Simulation summary

According to LDA, trigonal WMo3S7Te [#156] (+2% (0001) biaxial strain) (remark: doubtful: the gap is so narrow that the bands may be crossed or inverted) has a theoretical direct band gap of 0.927 eV. According to r²SCAN+D3(BJ), monoclinic HfSn3S8 [#12] (+1% (100) biaxial strain) has a d_max from S to its first coordination shell of 2.597 Å and a perpendicular strain ε⊥ along the (100) normal of -0.718 %. According to PET-OMAD-S (machine-learned potential), Mg2PtLi [P63/mmc] has a ΔHf of -0.48 eV per atom. At the PBEsol level, Sn7C [P-43m] shows a volume of 29.4 Å³ per atom. At the LDA level, beta-tin shows a K0 of 58 GPa. In the lab, Sn (I41/amd) shows a bulk modulus of 58.2 GPa (cast). At the PBEsol level, monoclinic In2GaAlN4 [#8] shows a unit cell dimension a of 12.33 Å, a unit cell dimension b of 3.326 Å, a c-axis lattice parameter of 11.61 Å, a ρ of 6.076 g/cm³, an average nearest-neighbour interatomic distance of 1.976 Å and a conventional-cell β of 118.6 deg. At the LAK level, silicon (Si) (remark: without LO-TO splitting) shows a top zone-centre optical mode of 520 cm^-1. As measured, it has a highest zone-centre phonon of 520 cm⁻¹ (diamond cubic, single crystal, micro-Raman). According to PBE, BaLi2SnSe4 [P-421m] has a ΔHf of -0.93 eV per atom. According to PBEsol, trigonal Fe3Co2Mn [#164] (+1% (0001) biaxial strain) has a volume of 11.1 Å³ per atom. At the SevenNet-0 (machine-learned potential) level, cubic ZrTaF6 [#225] shows a volume of 19.0 Å³ per atom. According to PBEsol+SOC, W7Re [P-4m2] (remark: doubtful) has a N(E) within ~0.2 eV of EF of 0.543 states/eV per atom. According to PBEsol+D3, 2H-silicon carbide [#186] (uniaxially strained by -1.2% along [1-100]) has an E_strained − E_unstrained of 2.235 meV per atom and a uniaxial normal stress (compression negative) of -5.778 GPa. At the PBEsol level, tetragonal PbAl2TiO6 [#123] shows a theoretical band-gap energy of 0.55 eV. According to r2SCAN, TaNbC [P3m1] (P3m1 order with 33% unlike pairs) has a volume of 14.0 Å³ per atom. According to rev-vdW-DF2, rhombohedral Mn2BiBr [#160] has a ΔHf of 0.07 eV per atom. According to r2SCAN, orthorhombic Ni2GeSi [#25] has a N(E) within ~0.2 eV of EF of 0.287 states/eV per atom and an average vF of 6.167 10⁵ m/s.